tetragonal ordered PtSe0.25S0.75 [P-42m], gap: HSE06
functional: Meep, on r²SCAN with the gap of HSE06
mask ΔBF between two pitches: 8.2 nm
dense-line contrast of the mask: 99.7 %

rhombohedral MgY3LiAs4 [R3m]
functional: Boltzmann equation in r²SCAN+rVV10
remark: without scattering by electrons; metallic, and in good metals electrons carry most of the heat; the lattice part leaves out scattering by electrons, so may be too high
lattice thermal conductivity anisotropy ratio κ_max/κ_min at 300 K (BTE, r2SCAN): 1.70
lowest principal lattice thermal conductivity at 300 K from the phonon Boltzmann equation with r2SCAN force constants: 7.58 W m-1 K-1
mean phonon thermal conductivity κph at 300 K calculated using r2SCAN with van der Waals corrections: 11.1 W m-1 K-1

orthorhombic molybdenum monoboride [Pnma]
functional: r2SCAN
formation energy: -0.5 eV per atom
observed: MoB (I41/amd): formation enthalpy = -104 kJ/mol (at 298 K)

rhombohedral ScSbTe3(0001) [R3m]
functional: r²SCAN+rVV10
E_surf: 0.2 J/m^2

hexagonal NbKO2 [P6_3/mmc]
functional: r2SCAN
density: 5.39 g/cm^3
ΔE vs. competing phases: 20 meV per atom
crystal binding energy relative to isolated atoms: 5.57 eV per atom

monoclinic TaLuPbCaO6 [P2_1]
functional: r2SCAN
bulk elastic modulus: 142 GPa

trigonal thallium bismuth selenide [P-3m1]
functional: HSE06
calculated minimum direct band gap: 0.40 eV

Co2Pt [Immm]
functional: r2SCAN
atomic volume: 13 Å³/atom

GaCr5Se8 [C2/m], (20-1) surface
functional: r2SCAN
E_surf: 0.3 J/m^2

trigonal In2AgCsTe4 [P3_121]
functional: r²SCAN+rVV10
largest eigenvalue of κ_lat (r2SCAN, phonon BTE, T = 300 K): 0.63 W m-1 K-1

rhombohedral AgAsSe2 [R-3]
functional: r²SCAN+rVV10
elastic shear modulus: 13 GPa
E-modulus: 36 GPa

hexagonal ScMo3O8H [P6_3mc]
functional: r²SCAN+U
bulk elastic modulus: 144 GPa

TlBiTe2 [R-3m]
functional: r²SCAN+rVV10
bulk elastic modulus: 35 GPa

tetragonal ordered Hg0.25Cd0.5Zn0.25S [P-42m], temperature: 300
functional: Boltzmann equation in PET-MAD, on a structure that the potential relaxed and DFT didn't
off-diagonal fraction κOD/κL at 300 K (phonon Boltzmann transport, MLFF): 6.97 %
fractional four-phonon scattering rate Γ4/Γ_tot of heat-carrying phonons at 300 K from the Boltzmann transport equation (BTE) using an ML interatomic potential: 30.6 %
MLIP-BTE mean free path Λ50 at 50% thermal conductivity accumulation at 300 K: 10.1 nm
300 K lattice thermal conductivity (LTC) along a from the Peierls–Boltzmann equation using a machine-learned potential: 1.71 W m-1 K-1
BTE-calculated LTC along the b axis at 300 K using a machine-learning force field (MLFF): 1.71 W m-1 K-1
c-axis lattice thermal conductivity at 300 K from the Boltzmann transport equation with a machine-learned potential: 1.81 W m-1 K-1

AgAlS2 [R3m]
functional: HSE06
calculated energy band gap: 2.7 eV
observed: AgAlS2 (I-42d): band gap = 3.13 eV (single crystal, room-temperature gap)

hexagonal yttrium sulfide(21-30) [P6_3/m]
functional: r2SCAN
E_surf: 0.6 J/m^2

tetragonal vanadyl arsenate [P4/n]
functional: r²SCAN+rVV10
density: 4.18 g/cm^3
ΔE vs. competing phases: 7 meV per atom
crystal binding energy relative to isolated atoms: 5.04 eV per atom

hexagonal OsW2N [P6_3/mmc]
functional: r2SCAN
formation energy: -0.3 eV per atom

trigonal SnGa3In2Bi2O11(0001) [P3m1]
functional: r2SCAN
E_surf: 0.4 J/m^2

Pb2ZrTiO6 [P4mm]
functional: HSE06
remark: without LO-TO splitting
highest optical phonon frequency at Γ: 788 cm-1

orthorhombic NbKO2F2 [Ama2]
functional: r2SCAN
density: 3.59 g/cm^3
ΔE vs. competing phases: 25 meV per atom
crystal binding energy relative to isolated atoms: 5.56 eV per atom

Cu2Pd3O8 [Pmn21]
functional: r²SCAN+U
formation energy: -0.6 eV per atom

monoclinic yttrium(III) telluride [C2/m]
functional: rev-vdW-DF2
formation energy: -1.4 eV per atom

tetragonal VCu2LiS4 [P-42m]
functional: HSE06
formation energy: -0.9 eV per atom